Simulation summary

[r2SCAN-L] MgCd3Se3Te [#38]: calculated smallest direct gap = 0.971 eV
[r²SCAN] C4H7I2NS2 [#9], [010] axis strained uniaxially by +0.8%: calculated smallest direct gap = 2.537 eV
[LDA] C16H12N8Se2 [#2], P = 3 GPa: calculated smallest direct gap = 1.836 eV
[DD-RSH-CAM] high-pressure clinoenstatite (magnesium metasilicate), (100) in-plane biaxial strain of +2%, no out-of-plane cell relaxation: calculated smallest direct gap = 8.772 eV, median energy of the optical transitions = 17.05 eV [measured: unstrained MgSiO3 (enstatite, Pbca): band gap 8.8 eV (300 K, normal-incidence specular reflectance)]
[WC] cadmium magnesium sulfide CdMgS2 [#122]: calculated smallest direct gap = 2.172 eV
[HSE06+D3] HfS3 (hafnium trisulphide) [#11], [100] axis strained uniaxially by +1.5%: calculated smallest direct gap = 1.961 eV, hole mass (harmonic mean over directions) = 0.713 m_e, energy relative to the unstrained cell = 1.370 meV/atom, uniaxial stress, positive in tension = 1.526 GPa [measured: HfS3 (monoclinic ZrSe3-type, P21/m): smallest direct gap 2.3 eV (nanostructure, UV-vis-NIR absorption)]
[HSE06] HfGeO4 (hafnium germanate) [#65], under biaxial strain of -2.4% in the (100) plane: calculated smallest direct gap = 3.520 eV, median energy of the optical transitions = 12.39 eV, energy relative to the unstrained cell = 23.44 meV/atom, mean in-plane stress, positive in tension = -14.92 GPa
[r²SCAN] NaS (disodium disulfide) [#64] (remark: doubtful: it relaxed to a cell whose proportions differ from the given one's by over 8%): calculated smallest direct gap = 2.293 eV
[WC] strontium calcium chromium oxide SrCaCr2O8 [#119]: calculated smallest direct gap = 2.534 eV
[AM05] Cu4SiGeS6 [#1]: calculated smallest direct gap = 0.484 eV
[HSE06+D3(BJ)] C5Cl2BrI2N [P21/c]: calculated smallest direct gap = 3.791 eV, shear modulus (Hill average) = 4.26 GPa, Young's modulus (Hill average) = 11.28 GPa, Poisson's ratio (Hill average) = 0.323
[r²SCAN] BaHfSb2O8 [#12], under biaxial strain of -0.75% in the (001) plane: calculated smallest direct gap = 3.180 eV
[r²SCAN] Cu2CdGeS2Te2 [#42], [001] axis strained by +1.5%, remaining dimensions unchanged: calculated smallest direct gap = 0.174 eV
[GLLB-SC] copper cadmium hafnium selenide Cu2CdHfSe4 [#121]: calculated smallest direct gap = 2.309 eV
[AM05] Ba2SnOS3 [#71]: calculated smallest direct gap = 0.532 eV
[DD-r2SCANH] magnesium lead zinc selenide MgPb2ZnSe4 [#82]: calculated smallest direct gap = 2.482 eV